DFT results

Mg2MoO4 [C2/c]
functional: GGA-PBEsol
calculated band gap: 0.31 eV

Ga₄AsBi₃ [P-43m]
functional: r²SCAN
lattice constant a: 6.179 Å
density: 6.902 g/cm³
mean distance to the nearest neighbour: 2.606 Å

cubic lanthanum(III) oxide [Ia-3]
functional: HSE
calculated band gap: 4.96 eV
expt.: La2O3 (C-form, Ia-3): optical gap = 5.6 eV (film, onset of strong absorption, UV absorption edge)

SrCu₄Sn₂ [I4/mcm], +2.4% biaxial strain parallel to (001), zero out-of-plane strain
functional: r²SCAN
remark: doubtful
energy relative to the unstrained cell: 11.20 meV/atom

MnAg₃ [Pm-3m]
functional: GGA-PBEsol
remark: not the ground state
net magnetic moment: 1.06 μB per atom

Ag₆SeO₆ [R-3], biaxially strained by -2% in the (11-20) plane
functional: r²SCAN
volume: 13.5 Å³ per atom

FeNb₂S₆ [Cm], +1.6% axial strain in the [010] direction
functional: r2SCAN+D3(BJ)
remark: doubtful
hole mass (harmonic mean over directions): 2.178 m_e

TiNb₃Ga₄ [Pmm2], biaxially strained by +1% in the (001) plane
functional: r²SCAN
density of states within about 0.2 eV of the Fermi level: 0.401 states/eV per atom
energy relative to the unstrained cell: 3.073 meV/atom
mean in-plane stress, positive in tension: 2.925 GPa

Ti₂PtSe₆ [C2/m], at p = 1.5 GPa
functional: vdW-DF-C09
volume: 21.2 Å³ per atom

FePt₃ [I4/mmm]
functional: LDA
volume: 14.0 Å³ per atom
expt.: FePt3 (Pm-3m): volume = 14.42 Å³/atom (diffraction)

CoCu [Pm-3m]
functional: GGA-PBEsol
density of states within about 0.2 eV of the Fermi level: 0.855 states/eV per atom
mean Fermi velocity: 3.151 10⁵ m/s
spin polarisation near the Fermi level: -72.14 %
largest spin moment on one atom: 1.407 μB
energy relative to the Amm2 structure: 157.1 meV/atom

NaGaBi [C2/m]
functional: HSE
density of states within about 0.2 eV of the Fermi level: 0.046 states/eV per atom